SevenNet-0 (machine-learned potential) run on TiPdGe (#189), -2% (0001) biaxial strain finished: V/N = 16 A^3/atom [expt.: unstrained TiPdGe (P-62m): volume = 15.52 Å³/atom (293 K, diffraction)]
PBE+D2 run on ordered ZrBr₂.₅Cl₁.₅ (#1) (remark: doubtful) finished: electron effective mass = 3.38 m0
PBEsol run on ordered In₀.₅Ga₀.₅P (#8) finished: V/N = 23 A^3/atom
r2SCAN run on Pd₄Au₃Ag₂In₃ (#164), under 12 GPa pressure finished: density of states N(E) averaged over approximately E_F ± 0.4 eV = 0.300 states/eV per atom